Formula; Symmetry; System; Functional; V/N [Å³/atom]; measured
SiSeS; P21/c; -; optB86b-vdW; 25; -
Ti24BN15; R3; ISPIN = 1; r2SCAN; 11; -
Ba4SbCl5; Immm; -; r2SCAN; 38; -
Zr5In4Al; P4/mmm; -; r²SCAN+rVV10; 21; -
Y4AsS3; I4/mmm; -; r2SCAN; 22; -
Ba3La4O9; Cc; -; HSE06; 18; -
Tb2PtCu; Pmc21; -; r2SCAN; 22; -
Ge64N; Cm; ISPIN = 1; r2SCAN; 23; -
CuAlSiSe4; I-4; -; HSE06; 23; -
ZrFe6Ge4; R-3m; -; r2SCAN; 14; -
ZrSe5; Cmcm; -; rev-vdW-DF2; 26; -
hafnium fluoride (HfF4); I4/mmm; ISPIN = 1; r2SCAN; 13; HfF4 (C2/c): volume = 11.89 Å³/atom (diffraction)
CdC6O4N10H8; C2/c; -; r²SCAN+rVV10; 10; volume = 10.58 Å³/atom (193 K, diffraction)
Ti6AuSb; Pm-3; -; r2SCAN; 17; -
tetragonal double perovskite barium holmium tantalate; -; -; r2SCAN; 15; -
Cu10Sn3; P63/m; -; r2SCAN; 14; volume = 14.02 Å³/atom (diffraction)
uranium(V) oxide (U2O5); C2/c; -; r2SCAN; 16; U2O5 (Pnma): volume = 16.04 Å³/atom (diffraction)
Sc3AlO; Pm-3m; -; r²SCAN+rVV10; 17; -
Y2ZnSe4 spinel; -; -; r²SCAN+rVV10; 27; -
ScZr; P-6m2; -; r²SCAN+rVV10; 24; -
HfZr2N4; Cmc21; -; r2SCAN; 12; -
V54Be; P4/mmm; ISPIN = 1; r2SCAN; 13; -
RbTlS4; P4/nbm; -; r²SCAN+rVV10; 25; -
HgCd4Se4S; Imm2; -; r²SCAN+rVV10; 28; -